First-principles data

WVSi2 (space group Pmm2) by PBE (remark: doubtful) → average Fermi velocity 3.389 10⁵ m/s
Bi3 Pb1 (space group Cm) by AM05 (remark: doubtful) → average Fermi velocity 8.413 10⁵ m/s
Ni2AgCu (space group Fm-3m) by PBEsol → average Fermi velocity 1.951 10⁵ m/s, largest local magnetic moment (spin contribution) 0.186 μB
Pd1 Se1 (space group P63/mmc), -1% uniaxial strain along [0001] by r²SCAN → average Fermi velocity 4.581 10⁵ m/s, E_strained − E_unstrained 0.588 meV atom⁻¹, σ (uniaxial, tension positive) -0.974 GPa
CdRuP2 (space group R3m) by MS2 → average Fermi velocity 3.648 10⁵ m/s
Mg (space group Fm-3m) by revPBE (remark: doubtful) → average Fermi velocity 11.27 10⁵ m/s
As (space group Pm-3m) by LDA → average Fermi velocity 16.79 10⁵ m/s
Se1 Sn1 (space group P63/mmc) by PW91 → average Fermi velocity 5.832 10⁵ m/s
Si (space group Pm-3m) by LDA (remark: doubtful) → average Fermi velocity 13.33 10⁵ m/s
Ir2 Ta1 Ti1 (space group P4/mmm) by PBE (remark: doubtful) → average Fermi velocity 4.056 10⁵ m/s
Sn1 Ta1 (space group P-3m1) by PBEsol → average Fermi velocity 3.661 10⁵ m/s
B2 IrAl by r²SCAN → average Fermi velocity 5.043 10⁵ m/s, m.p. 2618 K; vs experiment: melting point 2393 K (phase-diagram study by thermal analysis)
HfTiSi2 (space group Cmmm) by r²SCAN (remark: doubtful) → average Fermi velocity 4.368 10⁵ m/s
L12 AuCu3 by PW91 (remark: doubtful) → average Fermi velocity 8.691 10⁵ m/s
alpha-Ti (space group P63/mmc), +0.5% uniaxial strain along [1-100] by r²SCAN (remark: doubtful) → average Fermi velocity 2.946 10⁵ m/s
Ga3 Li1 (space group Pm-3m) by BLYP (remark: doubtful) → average Fermi velocity 10.99 10⁵ m/s